CsCl-type RuSi (Pm-3m), -1% biaxial strain in the (001) plane | PET-OMat-S (machine-learned potential) (remark: without LO-TO splitting) | highest-frequency Γ mode without LO–TO splitting 246 cm^-1
Cu2AlGaO4 (No. 44) | SevenNet-0 (machine-learned potential) (remark: without LO-TO splitting) | highest-frequency Γ mode without LO–TO splitting 750 cm^-1
CaTiO3 (calcium titanate) (No. 148) | DFT-PBE (remark: without LO-TO splitting) | highest-frequency Γ mode without LO–TO splitting 674 cm^-1
Al4PAsSb2 (No. 156), on the lattice of Ga4PAsSb2 | DFT-PBEsol (remark: without LO-TO splitting) | highest-frequency Γ mode without LO–TO splitting 428 cm^-1
cubic strontium titanate, -2.4% biaxial strain in the (110) plane | DFT-PBE (remark: without LO-TO splitting) | highest-frequency Γ mode without LO–TO splitting 565 cm^-1; vs experiment: unstrained SrTiO3 (cubic perovskite, Pm-3m): highest zone-centre phonon 546 cm⁻¹ (earlier experimental reports)
hcp magnesium (No. 194), +0.75% uniaxial strain along [11-20] | MACE-MPA-0 (machine-learned potential) (remark: without LO-TO splitting) | highest-frequency Γ mode without LO–TO splitting 222 cm^-1; vs experiment: unstrained Mg (hcp, P63/mmc): highest zone-centre phonon 7.23 THz (290 K, Γ3+ mode, from force-constant fit to measured phonon data)
GaAlNP (No. 156) | PET-OMAD-S+D3(BJ) (machine-learned potential) (remark: without LO-TO splitting) | highest-frequency Γ mode without LO–TO splitting 544 cm^-1
Al3P2As (P3m1), +1.5% uniaxial strain along [0001], other dimensions held | GFN1-xTB (tight binding) (remark: without LO-TO splitting) | highest-frequency Γ mode without LO–TO splitting 398 cm^-1
Ti3Pt2CuAl6 (No. 44) | PET-OMAD-S (machine-learned potential) (remark: without LO-TO splitting) | highest-frequency Γ mode without LO–TO splitting 349 cm^-1
MnSe (manganese selenide) (No. 194), +1% uniaxial strain along [0001] | DFT-PBEsol (remark: without LO-TO splitting) | highest-frequency Γ mode without LO–TO splitting 195 cm^-1
rutile titanium dioxide, -0.75% biaxial strain in the (001) plane | DFT-PBEsol (remark: without LO-TO splitting) | highest-frequency Γ mode without LO–TO splitting 811 cm^-1; vs experiment: unstrained TiO2 (rutile, P42/mnm): highest zone-centre phonon 826 cm⁻¹ (Raman)
CdAs2 (cadmium diarsenide) (No. 98) | DFT-r2SCAN (remark: without LO-TO splitting) | highest-frequency Γ mode without LO–TO splitting 257 cm^-1
GeSiO4 (Cmmm), +2.4% uniaxial strain along [001] | DFT-PBEsol (remark: without LO-TO splitting) | highest-frequency Γ mode without LO–TO splitting 869 cm^-1
Cs2Cd2I3Br3 (No. 166) | SevenNet-0 (machine-learned potential) (remark: without LO-TO splitting) | highest-frequency Γ mode without LO–TO splitting 147 cm^-1
CsCl-type CaTl (Pm-3m), +2.25% shear strain between [001] and [110] | PET-OMat-S (machine-learned potential) (remark: without LO-TO splitting) | highest-frequency Γ mode without LO–TO splitting 125 cm^-1
Hg2ZnTe3 (No. 5) | PET-OMat-S (machine-learned potential) (remark: without LO-TO splitting) | highest-frequency Γ mode without LO–TO splitting 182 cm^-1
In6P4SbAs (No. 8) | DFT-r2SCAN (remark: without LO-TO splitting) | highest-frequency Γ mode without LO–TO splitting 327 cm^-1
HAuO2 (No. 31) | DFT-PBE (remark: without LO-TO splitting) | highest-frequency Γ mode without LO–TO splitting 1728 cm^-1
hcp copper | DFT (LDA) (remark: without LO-TO splitting) | highest-frequency Γ mode without LO–TO splitting 270 cm^-1
In2PAs (No. 156), -1% uniaxial strain along [0001] | PET-OMat-S (machine-learned potential) (remark: without LO-TO splitting) | highest-frequency Γ mode without LO–TO splitting 290 cm^-1
HfTiO4 (hafnium titanate) (No. 115), on the lattice of HfZrO4 | MACE-MPA-0 (machine-learned potential) (remark: without LO-TO splitting) | highest-frequency Γ mode without LO–TO splitting 606 cm^-1
tetragonal zirconia, -1.2% uniaxial strain along [001] | MACE-MPA-0 (machine-learned potential) (remark: without LO-TO splitting) | highest-frequency Γ mode without LO–TO splitting 604 cm^-1; vs experiment: unstrained ZrO2 (tetragonal, P42/nmc): highest zone-centre phonon 648 cm⁻¹ (powder, Raman spectroscopy)
Zn4TeSe3 (P-43m) | DFT-PBE (remark: without LO-TO splitting) | highest-frequency Γ mode without LO–TO splitting 196 cm^-1
HfSnSi2O8 (No. 119), -1.2% biaxial strain in the (001) plane | DFT-PBE (remark: without LO-TO splitting) | highest-frequency Γ mode without LO–TO splitting 986 cm^-1